Calculated properties

HSE12s gives D019 Ti3In [P63/mmc] a density of states within about 0.2 eV of the Fermi level of 0.555 states/eV per atom.

r2SCAN+D3(BJ)-ATM predicts that LiO [P42/mnm] (at 12 GPa) has a volume of 7.7 Å³ per atom. Measurements on LiO (P63/mmc) at ambient pressure find a volume of 8.47 Å³/atom (diffraction).

MVS predicts that Co3Al [Fm-3m] has a density of states within about 0.2 eV of the Fermi level of 0.854 states/eV per atom, a mean Fermi velocity of 3.090 10⁵ m/s, a spin polarisation near the Fermi level of -65.28 % and a largest spin moment on one atom of 2.022 μB.

HISS+SOC gives Al3GaTeSe2S [Pm] a theoretical band gap of 2.01 eV.